Simulation summary

PBEsol run on orthorhombic dicobalt carbide (Pnnm, orthorhombic) finished: cell volume per atom = 8.9 A^3/atom; vs observed: volume = 9.38 Å³/atom (diffraction)
PBE run on rhombohedral AlV3O6 (aluminum vanadium oxide) (R3, rhombohedral) finished: cell volume per atom = 9.8 A^3/atom
PET-MAD-S 1.6 (machine-learned potential) run on wurtzite indium(III) arsenide (P6_3mc, hexagonal), under 1 GPa pressure finished: cell volume per atom = 27.9 A^3/atom; vs observed: InAs (F-43m) at ambient pressure: volume = 27.79 Å³/atom (diffraction)
PW91 run on trigonal Ga2AlP3 (gallium aluminum phosphide) (P3m1, trigonal) finished: cell volume per atom = 21.1 A^3/atom
PBE run on trigonal InAl2P3 (indium aluminum phosphide) (P3m1, trigonal) finished: cell volume per atom = 22.7 A^3/atom
rev-vdW-DF2 run on rhombohedral Cd3HgTe4 (cadmium mercury telluride) (R3m, rhombohedral) finished: cell volume per atom = 35.5 A^3/atom
PBEsol run on hexagonal Ca2Sc2CAs2 (P-6m2, hexagonal) finished: cell volume per atom = 22.7 A^3/atom
r2SCAN+rVV10 run on ZnCdPb2O4 (I4mm) finished: cell volume per atom = 17.2 A^3/atom
r2SCAN run on tetragonal InAgTi2O6 (indium silver titanium oxide) (I-42m, tetragonal) finished: cell volume per atom = 11.1 A^3/atom
PBEsol run on tetragonal Li2SrTaNbO7 (P4/nmm, tetragonal) finished: cell volume per atom = 11.7 A^3/atom
r2SCAN run on orthorhombic CsGeBr2I (Amm2, orthorhombic) finished: cell volume per atom = 39.0 A^3/atom
LDA run on trigonal Ti2Si3C5 (P3m1, trigonal), uniaxial strain ∥ [0001]: +0.5% finished: cell volume per atom = 11.1 A^3/atom
r2SCAN run on triclinic Si11GeN16 (P1, triclinic), uniaxial strain ∥ [001]: +2% finished: cell volume per atom = 10.7 A^3/atom
PET-OMAD-S (machine-learned potential) run on tetragonal tungsten disilicide finished: cell volume per atom = 13.4 A^3/atom; vs observed: volume = 13.48 Å³/atom (diffraction)
PBEsol run on Ru5Ir (P-6m2) finished: cell volume per atom = 13.4 A^3/atom
r2SCAN+D3(BJ) run on trigonal HfSSe (P3m1, trigonal) finished: cell volume per atom = 23.6 A^3/atom